First-principles data

CsCl-type RuAl / DFT-PBEsol / elastic modulus C44: 136.5 GPa / νH: 0.279 / longitudinal sound velocity vl (polycrystalline): 6.797 km/s / vt (polycrystal): 3.766 km/s / Debye temperature (elastic): 528.0 K [lab value: Poisson's ratio 0.28 (polycrystal, experimental column of Table 8)]
Ni4AuCuSn2 (space group R-3m, #166) / MACE-MPA-0 (machine-learned potential) / elastic modulus C44: 27.66 GPa